GeSiSn in P3m1, Bi substituting for Ge (next to 1 Ge and 3 Sn), sublattice concentration 1/8 by PBE (remark: doubtful) → N(E) within ~0.4 eV of EF 0.162 states/eV per atom
C3Ge3Si2 in P3m1 by PBE → N(E) within ~0.4 eV of EF 0.190 states/eV per atom
Cu4Si2Zr3 in P-62m, As substituting for Si, 25% As-doped by LDA → N(E) within ~0.4 eV of EF 0.426 states/eV per atom
C2SiW in P3m1, neutral vacant W site, 36 atoms per supercell by MS2 → N(E) within ~0.4 eV of EF 0.328 states/eV per atom
GeMoSi7W3 in Pmm2, neutral Ge on the W site (next to 1 Ge and 9 Si), 24 atoms per supercell by PBE → N(E) within ~0.4 eV of EF 0.279 states/eV per atom
CoIr3 in Pm-3m by r2SCAN → N(E) within ~0.4 eV of EF 1.389 states/eV per atom, Hill-averaged shear modulus GH 207.1 GPa, VRH-averaged elastic modulus E 519.4 GPa, ΔE_mix vs. Fm-3m Ir and Fm-3m Co 120.0 meV/atom, isotropic Poisson ratio (VRH) 0.254, speed of sound (longitudinal, polycrystalline) 5.638 km s⁻¹
AsGaNiPd in Pmn2_1, Ag substituting for Pd, sublattice concentration 1/8 by r2SCAN → N(E) within ~0.4 eV of EF 0.339 states/eV per atom
Fe2SSe in P4/nmm, Sb substituting for Se, +1.5% equibiaxial strain parallel to (001), Sb doping level 25% by rev-vdW-DF2 → N(E) within ~0.4 eV of EF 0.760 states/eV per atom, DOS spin polarization near EF -24.83 %, total spin moment per cell 2.166 μB, highest spin magnetic moment among all atomic sites 0.636 μB
Co in Fm-3m by revPBE → N(E) within ~0.4 eV of EF 1.076 states/eV per atom, DOS spin polarization near EF -70.49 %, highest spin magnetic moment among all atomic sites 1.677 μB; vs lab value: Co (cubic close-packed (fcc), nanocrystalline, Fm-3m): ordered moment = 1.8 μB (film, 21.6 nm, for Co, 300 K, SQUID magnetometry)
PbPd6Zn in P4/mmm, neutral Pd on the Pb site, 32 atoms per supercell by r2SCAN → N(E) within ~0.4 eV of EF 0.846 states/eV per atom
CoNiPd in P3m1, Mn substituting for Ni, 25% Mn-doped by PBEsol (remark: doubtful) → N(E) within ~0.4 eV of EF 1.145 states/eV per atom, DOS spin polarization near EF -50.53 %, total spin moment per cell 13.49 μB, highest spin magnetic moment among all atomic sites 3.323 μB
Al2Ca3Ge2 in Immm, neutral vacant Ca site (12-fold site), 35 atoms per supercell by PBE → N(E) within ~0.4 eV of EF 0.302 states/eV per atom
Ag5CuSn2 in Pmm2, Ge substituting for Sn (site 1 of 2), 25% Ge-doped by PW91 (remark: doubtful) → N(E) within ~0.4 eV of EF 0.250 states/eV per atom
Mo5W3 in Pmmm, Nb substituting for W (next to 6 Mo and 2 W), 16.7% Nb-doped by BLYP → N(E) within ~0.4 eV of EF 0.560 states/eV per atom
WMoCuAl5 in P4/mmm by PBE → N(E) within ~0.4 eV of EF 0.183 states/eV per atom
AsGa2N in R3m by vdW-DF-C09 → N(E) within ~0.4 eV of EF 0.131 states/eV per atom
Si2Zr in C2/c, Mo substituting for Zr, sublattice concentration 1/10 by r2SCAN → N(E) within ~0.4 eV of EF 0.304 states/eV per atom
B11 TiAg in P4/nmm, In substituting for Ag, 25% In by PBEsol → N(E) within ~0.4 eV of EF 0.663 states/eV per atom
Fe6Si6Zr in P6/mmm by TPSS (remark: not the ground state) → N(E) within ~0.4 eV of EF 0.804 states/eV per atom, DOS spin polarization near EF -43.87 %, highest spin magnetic moment among all atomic sites 1.301 μB
NiSi2 in Fm-3m, neutral Si-on-Ni antisite, 24-atom cell by LDA → N(E) within ~0.4 eV of EF 0.294 states/eV per atom
Ge3Li18Si5 in P3m1 by r2SCAN → N(E) within ~0.4 eV of EF 0.194 states/eV per atom
palladosilicide (Pd2Si), Ge substituting for Si (site 1 of 2), 16.7% Ge-doped by r2SCAN → N(E) within ~0.4 eV of EF 0.219 states/eV per atom
IrO5W in Amm2, neutral vacant O site (next to 2 Ir and 1 W), 28 atoms per supercell by PBEsol → N(E) within ~0.4 eV of EF 0.304 states/eV per atom
Hf2TiIrSi4 in Pm by vdW-DF2 → N(E) within ~0.4 eV of EF 0.476 states/eV per atom